Computed values

Co2Cu (space group P4/mmm) by PBE → average volume per atom 13.7 Å³ per atom
AlO₆Sc₃ (space group Cm) by PBEsol → hole conductivity effective mass (directional harmonic mean) 2.342 m_e
AgFeLiNi₃O₈ (space group R3m) by r2SCAN → net magnetic moment μ 0.21 μB/atom
FeCoPtNi (space group Pmmm), +1% biaxial strain in the (001) plane by PBE → net magnetic moment μ 1.40 μB/atom; vs experimental value: unstrained Fe0.25Co0.25Ni0.25Pt0.25 (alloy, Fm-3m): saturation moment per atom = 1.464 μB (magnetization isotherm at 50 K)
magnesium aluminum oxide spinel (space group Fd-3m) by PBE → average volume per atom 9.8 Å³ per atom; vs experimental value: volume = 9.45 Å³/atom (diffraction)
LiMg₆MnO₈ (space group P4/mmm), +2% biaxial strain parallel to (100) by r2SCAN → net magnetic moment μ 0.25 μB/atom
CdB2ZrO6 (space group R-3) by MACE-MPA-0 (machine-learned potential) → elastic stiffness constant C44 44.23 GPa
B₂Nb₂Ta (space group P4/mbm), +3% biaxial strain parallel to (001) by PBE → near-Fermi-level density of states (DOS, window half-width ≈ 0.2 eV) 0.326 states/eV per atom, E(ε) − E(0) 35.66 meV atom⁻¹, average in-plane stress (σ_xx + σ_yy)/2 (tensile > 0) 14.27 GPa